Calculated properties

Sn2ZrPtS4Se4, sheet, +3% uniaxial strain in its plane, at right angles to a shortest lattice vector, other dimensions held
functional: DFT (PBEsol)
calculated minimum direct band gap: 0.580 eV

Al4As3Sb [Cm], +4.5% biaxial strain in the (010) plane, other dimensions held
functional: HSE06@PBE
calculated minimum direct band gap: 1.046 eV

low kalsilite (AlKSiO4), -3% biaxial strain in the (11-20) plane
functional: GLLB-SC
calculated minimum direct band gap: 8.693 eV

InGa3N4 [P3m1], -3% uniaxial strain along [0001], other dimensions held
functional: PBE+D4
calculated minimum direct band gap: 0.915 eV
expt.: InGa3N4 (alloy, P63mc): band gap 2.55 eV (film, 105 nm, 295 K, optical transmission)